ordered Ta0.5Nb0.5Mo3 [P4/mmm] by r²SCAN → lattice constant a 4.501 Å, lattice constant c 6.366 Å
NiPt, (001) surface slab, roughly 8 Å in thickness, outermost Ni sites occupied by Fe by GAM → magnetic moment 1.20 μB/atom
BaCu2Sb2Se6 [P-1], (010) surface, 6.8 Å film by r²SCAN → electron affinity 4.62 eV
Y2ScGa6 [P6/mmm], (10-10) facet, 12.7 Å thick layer by HISS (remark: doubtful: it includes the strain energy of another functional's geometry) → surface energy 1.18 J/m2
Ti4MoNi [P4/mmm], (110) facet, 6.6 Å thick layer by GGA-PBEsol → surface energy 2.07 J/m2
Ba2RuIrGa6 [Fm-3m], Hg substituting for Ga, 1 in 24 by r²SCAN → substitution energy 0.44 eV
gallium(II) selenide [Amm2] by r²SCAN+D3(BJ) → volume 24.5 Å³/atom [experiment: GaSe (P63/mmc): volume 24.13 Å³/atom (diffraction)]
Ba2GaSe [Cmcm], (001) surface, 4.5 Å film by r²SCAN → mean distance to the nearest neighbour 2.939 Å, distance between the film's outermost nuclei 2.591 Å, shortest distance between two atoms 2.359 Å
CsNiI3 [P63/mmc], (10-10) facet, 13.7 Å thick layer by HSEsol (remark: not the ground state) → ionization potential 5.53 eV
Mg3Pd2Ag3 [P-62m], manganese substitutional on magnesium, 1/9 substitution by GGA-PBEsol → density of states within about 0.4 eV of the Fermi level 0.343 states/eV per atom, spin polarisation near the Fermi level -6.07 %, net spin moment of the cell 4.232 μB, largest spin moment on one atom 3.965 μB
Zr5C2N3 [I4/mmm], neutral missing carbon atom, 50-atom supercell by GGA-PBEsol → density of states within about 0.4 eV of the Fermi level 0.262 states/eV per atom
Ti3AuN2 [P63/mmc], neutral antisite titanium on the gold sublattice, 48-atom host supercell, chemical potentials taken from the elemental phases by HSE06 (remark: doubtful: it includes the strain energy of another functional's geometry) → formation energy 0.14 eV
pentacopper silicide [P-62m], (10-10) facet, 15.2 Å thick layer by GGA-PBEsol → density of states within about 0.2 eV of the Fermi level 0.360 states/eV per atom
Ca9In4N [P-1] by HSE06 → density of states within about 0.4 eV of the Fermi level 0.546 states/eV per atom
Zr3CoAl3Sn2 [P-62m] by GGA-PBEsol → bulk modulus 113 GPa
AgCu [P4/mmm], (110) surface, 8.2 Å film by r²SCAN → mean distance to the nearest neighbour 2.587 Å, distance between the film's outermost nuclei 6.142 Å, shortest distance between two atoms 2.386 Å